Simulation summary

Crystal	Space group	observed	Functional	Volume [A^3/atom]
PbTiO3	R3m, rhombohedral	PbTiO3 (P4mm): volume 12.62 Å³/atom (298 K, diffraction)	r²SCAN	12.5
Ra2WO5	Pna21, orthorhombic	-	r²SCAN	16.4
HfGa	Cmcm, orthorhombic	HfGa (Pbcm): volume 18.35 Å³/atom (diffraction)	r²SCAN	18.5
TaW2Al8	C2/m, monoclinic	-	r²SCAN	15.2
Ra3Sr	Pm-3m, cubic	-	r²SCAN	70.3
Dy2MgO2Cl4	P-4m2	-	r²SCAN+rVV10	20.1
ThBi	Pm-3m	-	r²SCAN+rVV10	30.4
CaBr2	Pbcn, orthorhombic	CaBr2 (Pnnm): volume 32.74 Å³/atom (diffraction)	r²SCAN+rVV10	32.0